Calculated properties

r2SCAN meta-GGA gives orthorhombic Sr$_3$ZrTi$_2$N$_6$(0 0 1) [Pmmn, no. 59] (remark: on (001), C next to Sr, H to N and Sr) a CH$_4$ dissociation barrier starting from the gas-phase molecule at the r2SCAN level of 0.47 eV, a kinetic barrier to dissociation of surface-bound CH$_4$ with the r2SCAN meta-GGA of 0.60 eV and a transition-state (TS) energy for CH$_4$ splitting at the r2SCAN level of 0.47 eV. r2SCAN meta-GGA gives cubic Rb$_2$TlAsO$_3$ [P2$_1$3, no. 198] a volumetric mass density of 5.26 g/cm3 and an E$_{coh}$ of 3.64 eV atom⁻¹. r²SCAN+rVV10 gives γ-Mg$_2$SiO$_4$(1 0 0) an ionisation energy of 7.75 eV. r2SCAN meta-GGA predicts that tetragonal Sr$_3$AlO$_4$F [I4/mcm, no. 140] has a cell volume per atom of 14.1 Å^3/atom. rev-vdW-DF2 gives molybdenite (MoS$_2$) [P6$_3$/mmc, no. 194] a volumetric mass density of 4.95 g/cm3. In experiments on it, the density is 4.9982 g/cm³ (molybdenite, 299 K, X-ray diffraction). r2SCAN meta-GGA gives orthorhombic Co$_4$Ge$_3$As(2 1 0) [Pmn2$_1$, no. 31] a work function φ of 4.89 eV. r²SCAN+rVV10 predicts that antiperovskite La$_3$AlC has a volumetric mass density of 5.38 g/cm3, an energy relative to competing phases of 41 meV/atom, an E$_{coh}$ of 5.11 eV atom⁻¹ and a density of states at the Fermi level of 0.62 per eV per atom. r2SCAN meta-GGA gives Zr3Sn [P4/mmm] (no spin) a cell volume per atom of 23.0 Å^3/atom. In the lab, Zr3Sn (Pm-3n) shows a volume of 22.31 Å³/atom (diffraction). r2SCAN meta-GGA gives tetragonal FeAlN$_2$ [I$\bar{4}$2d, no. 122] a cell volume per atom of 10.8 Å^3/atom. HSE06 hybrid DFT gives monoclinic BaRuP$_2$O$_7$ [P2$_1$/c, no. 14] a theoretical VBM–CBM gap of 3.70 eV. PBE0 gives Ca5Sc2O8 [C2/m] a net spin moment of 0.00 μB per atom. r2SCAN meta-GGA gives monoclinic SrSi$_3$O$_7$ [P2$_1$, no. 4] an energy gain upon hole self-trapping of 1.36 eV and a hole polaron level depth (ε$_{pol}$ − E$_{VBM}$) of 2.94 eV. r²SCAN+rVV10 predicts that the (131) surface of BiSbSe2S2 [Cmc21] has a specific surface energy of 0.42 J m⁻². the study of doping limits (r²SCAN+rVV10, against HSE06's band edges) gives trigonal Hf$_4$TeSe$_7$ [P3m1, no. 156] a p-type pinning energy relative to the VBM of 0.09 eV and an E$_{CBM}$ − E$_{pin}$ for n-type doping of -1.19 eV. r2SCAN meta-GGA gives trigonal CuHfTe$_2$ [P3m1, no. 156] a volumetric mass density of 8.17 g/cm3, an energy relative to competing phases of 299 meV/atom, an E$_{coh}$ of 4.14 eV atom⁻¹ and a density of states at the Fermi level of 0.58 per eV per atom. HSE06+TS (on r²SCAN+D4's structures) predicts that monoclinic NbTeI [C2/m, no. 12] (scheme: MBD-FI, parts: layers) has an E$_{exf}$ (HSE06+TS) of 23.6 meV/Å². r²SCAN+rVV10 predicts that orthorhombic Cs$_2$SiSb$_2$ [Ibam, no. 72] has a net spin moment of 0.00 μB per atom. r2SCAN meta-GGA gives orthorhombic MnNi$_2$Pt$_3$ [Cmmm, no. 65] a shear modulus of elasticity of 96 GPa and a Young's modulus of 252 GPa. r²SCAN+U gives orthorhombic K$_3$WO$_5$ [Cmc2$_1$, no. 36] a formation energy from the elements of -2.00 eV atom⁻¹. r2SCAN meta-GGA gives triclinic TlBa$_6$Sr$_6$(O$_2$)$_{13}$($\bar{1}$ 1 1) [P$\bar{1}$, no. 2] (remark: may be polar) a specific surface energy of 0.57 J m⁻². r²SCAN+rVV10 predicts that tetragonal Cs$_2$NaLi$_4$SbTe$_2$(0 0 1) [P4/nmm, no. 129] has a semilocal EA of -0.16 eV and an E$_{vac}$ − E$_{VBM}$ (semilocal DFT) of 1.18 eV. HSE06+D3 gives GePH [R3m] a theoretical smallest direct band-gap energy E$_g$,dir of 2.97 eV, a theoretical band gap including spin-orbit coupling of 1.84 eV, a volumetric mass density of 3.33 g/cm3 and an energy relative to competing phases of 113 meV/atom. r2SCAN meta-GGA gives Sr4Bi2O [I4/mmm] a cell volume per atom of 31.6 Å^3/atom. revTPSS predicts that tetragonal SrTiN$_2$ [P4/nmm, no. 129] has a volumetric mass density of 4.67 g/cm3.